Calculated properties

Compound; Space group; System; Method; Remark; Result; observed
Mg2Cd2S3Se; Cmmm; neutral Cd vacancy (VCd), calculated in a cell of 32 atoms; LDA; -; "calculated largest energy gap near the Fermi level 0.522 eV; calculated electronic gap between occupied and empty levels 0.000 eV"; -
titanium disulphide (TiS2); I41/amd; Ga at the Ti position (GaTi), sublattice concentration 1/8; HSE06; -; "calculated largest energy gap near the Fermi level 0.416 eV; calculated electronic gap between occupied and empty levels 0.000 eV"; undoped TiS2 (CdI2 type, P-3m1): band gap 0.3 eV (single crystal)
Cd3Zn3TeS3Se2; Cm; neutral native Se interstitial (Se_i), calculated in a cell of 36 atoms; HSE06; -; "calculated largest energy gap near the Fermi level 1.609 eV; calculated electronic gap between occupied and empty levels 1.609 eV"; -
Be2Zn4SSe5; P3m1; neutral antisite S on the Se sublattice (SSe) (site 4 of 5), calculated in a cell of 48 atoms; RS-DDH; -; "calculated largest energy gap near the Fermi level 2.983 eV; calculated electronic gap between occupied and empty levels 2.983 eV"; -
Sr2TiO3F2; P4/nmm; V substituting for Ti, 25% V; HSE06; -; "calculated largest energy gap near the Fermi level 2.722 eV; calculated electronic gap between occupied and empty levels 2.722 eV; M_tot per cell 1 μ_B; maximum atom-resolved spin moment 0.771 μ_B"; undoped Sr2TiO3F2 (P4/nmm): band gap 3.36 eV (powder, 295 K, diffuse reflectance)
SrHfO3; Pnma; -; TM; -; "calculated largest energy gap near the Fermi level 4.260 eV; calculated electronic gap between occupied and empty levels 4.260 eV"; SrHfO3 (Pnma): band gap 6.1 eV (film, spectroscopic ellipsometry)
Y2VPO8; I-4m2; N at the O position (N_O) (next to 1 P), sublattice concentration 1/24; DD-r2SCANH; -; "calculated largest energy gap near the Fermi level 4.186 eV; calculated electronic gap between occupied and empty levels 4.186 eV; M_tot per cell 1 μ_B; maximum atom-resolved spin moment 0.590 μ_B"; -
InGaAs2; Pmm2; Al at the In position (AlIn) (site 1 of 2), sublattice concentration 1/6; HSE06; -; "calculated largest energy gap near the Fermi level 0.919 eV; calculated electronic gap between occupied and empty levels 0.919 eV"; undoped Ga0.5In0.5As (alloy, F-43m): band gap 0.75 eV
HfPtS2Se2; P-3m1; neutral antisite Hf on the Pt sublattice (HfPt), calculated in a cell of 24 atoms; HSEsol; -; "calculated largest energy gap near the Fermi level 0.915 eV; calculated electronic gap between occupied and empty levels 0.915 eV"; -
thortveitite-type scandium digermanate; -; Se at the O position (SeO) (site 2 of 3), sublattice concentration 1/21; r2SCANh; -; "calculated largest energy gap near the Fermi level 4.618 eV; calculated electronic gap between occupied and empty levels 4.618 eV"; -
Cd4Zn4SSe7; P3m1; -; LC-ωPBE; -; "calculated largest energy gap near the Fermi level 6.287 eV; calculated electronic gap between occupied and empty levels 6.287 eV"; -
MgCd5Se2Te4; P3m1; -; HISS; -; "calculated largest energy gap near the Fermi level 1.633 eV; calculated electronic gap between occupied and empty levels 1.633 eV"; -
Ga6AlN7; Cm; neutral N vacancy (VN) (site 1 of 7), calculated in a cell of 28 atoms; HSE06; -; "calculated largest energy gap near the Fermi level 2.581 eV; calculated electronic gap between occupied and empty levels 0.000 eV"; -
K3GeSe3; C2/m; neutral Se vacancy (VSe) (7-fold site), calculated in a cell of 28 atoms; M06-SX; -; "calculated largest energy gap near the Fermi level 2.174 eV; calculated electronic gap between occupied and empty levels 2.174 eV"; -
InGa3Se4; P63mc; S at the Se position (SSe) (site 4 of 4), sublattice concentration 1/24; HSEsol+SOC; -; "calculated largest energy gap near the Fermi level 1.421 eV; calculated electronic gap between occupied and empty levels 1.421 eV"; -
Sr2BeP2; Cmc21; neutral Be interstitial, 30-atom cell; HSE06; -; "calculated largest energy gap near the Fermi level 0.494 eV; calculated electronic gap between occupied and empty levels 0.000 eV"; -
Pb3S2Te; P-1; Sb substituting for Te, 1 in 4; HSE06; -; "calculated largest energy gap near the Fermi level 0.747 eV; calculated electronic gap between occupied and empty levels 0.000 eV"; -
Sn3PtS7Se; Cm; -; HSE06; -; "calculated largest energy gap near the Fermi level 1.692 eV; calculated electronic gap between occupied and empty levels 1.692 eV"; -
SiGe; P4122; -; MS-B86bl; -; "calculated largest energy gap near the Fermi level 0.666 eV; calculated electronic gap between occupied and empty levels 0.666 eV"; Si0.5Ge0.5 (alloy, amorphous): optical gap 1.45 eV (film, hydrogenated a-Si,Ge:H, about 50 at.% Ge, glow discharge, Tauc plot)
Zn2InAl3O8; R-3m; Cd substituting for In, 1 in 4; HSE06; -; "calculated largest energy gap near the Fermi level 3.563 eV; calculated electronic gap between occupied and empty levels 0.000 eV; M_tot per cell 1 μ_B; maximum atom-resolved spin moment 0.117 μ_B"; -
calcium diiodide (CaI2); R-3m; neutral I vacancy (VI), calculated in a cell of 36 atoms; HSE06+D3(BJ); -; "calculated largest energy gap near the Fermi level 2.734 eV; calculated electronic gap between occupied and empty levels 1.496 eV; M_tot per cell 1 μ_B; maximum atom-resolved spin moment 0.042 μ_B"; undoped CaI2 (P-3m1): band gap 6.0 eV
orthorhombic AgCNS; -; -; rVV10+U+SOC; -; "calculated largest energy gap near the Fermi level 1.988 eV; calculated electronic gap between occupied and empty levels 1.988 eV"; AgCNS (C2/c): band gap 3.4 eV (powder, nanostructure, diffuse reflectance)
BeCd2SeTe2; Imm2; neutral antisite Cd on the Te sublattice (CdTe) (next to 4 Cd), calculated in a cell of 30 atoms; MGGAC; -; "calculated largest energy gap near the Fermi level 1.712 eV; calculated electronic gap between occupied and empty levels 1.712 eV"; -
CoB2SnO6; R-3; Sb at the Sn position (SbSn), sublattice concentration 1/4; HSEsol; doubtful; calculated largest energy gap near the Fermi level 1.472 eV; -